With DFT (LDA), we obtain for rhombohedral tin telluride a mean atomic volume of 30 A^3/atom. Experiment gives SnTe (Fm-3m) a volume of 31.11 Å³/atom (diffraction).
Calculations on Sc<sub>3</sub>ZnC in Pm-3m, cubic with PET-OMAD-S (machine-learned potential) yield a mean atomic volume of 18 A^3/atom.
With SevenNet-0 (machine-learned potential), we obtain for Li<sub>3</sub>In<sub>2</sub> in R-3m, rhombohedral a mean atomic volume of 19 A^3/atom. Experiment gives it a volume of 19.18 Å³/atom (diffraction).
With DFT (r2SCAN), we obtain for indium monotelluride in Fm-3m, cubic (ε<sub>biax</sub> = -3% in the (111) plane) a mean atomic volume of 29 A^3/atom. Experiment gives unstrained InTe (Fm-3m) a volume of 29.22 Å³/atom (diffraction).
With DFT-PBEsol, we obtain for Cu3Ir in Pm-3m a mean atomic volume of 12 A^3/atom.
With DFT-PBEsol, we obtain for ZrNi2Si2 in Fmmm a mean atomic volume of 13 A^3/atom. As measured, ZrNi2Si2 (I4/mmm) has a volume of 13.61 Å³/atom (diffraction).
Calculations on half-Heusler NbRuSb with DFT (LDA) yield a mean atomic volume of 19 A^3/atom.
With DFT-PBEsol, we obtain for L12 TaRh<sub>3</sub> a mean atomic volume of 14 A^3/atom. Measurements on it find a volume of 14.38 Å³/atom (diffraction).
With revPBE, we obtain for indium phosphide (-2.25% uniaxial deformation along [001]) a mean atomic volume of 27 A^3/atom. Experiment gives unstrained InP (F-43m) a volume of 25.27 Å³/atom (diffraction).
Calculations on NbTiN<sub>2</sub> in P-6m2, hexagonal with MACE-MPA-0 (machine-learned potential) yield a mean atomic volume of 10 A^3/atom.
With DFT (r2SCAN), we obtain for alpha-lanthanum a mean atomic volume of 37 A^3/atom. In the lab, it shows a volume of 37.42 Å³/atom (diffraction).
Calculations on Hf<sub>3</sub>GeO<sub>8</sub> in Immm, orthorhombic with DFT-PBEsol yield a mean atomic volume of 12 A^3/atom.
Calculations on HgZn<sub>2</sub>Se<sub>2</sub>Te in P3m1, trigonal with DFT-PBE yield a mean atomic volume of 28 A^3/atom.
With optB88-vdW, we obtain for RhTa<sub>3</sub> in Pm-3m, cubic a mean atomic volume of 17 A^3/atom.
Calculations on alpha-calcium with revPBE yield a mean atomic volume of 44 A^3/atom. When it is measured, the volume is 43.63 Å³/atom (299 K, diffraction).
With PET-OMAD-S (machine-learned potential), we obtain for NbIr3 in Pm-3m a mean atomic volume of 15 A^3/atom. Experimentally, it has a volume of 14.72 Å³/atom (diffraction).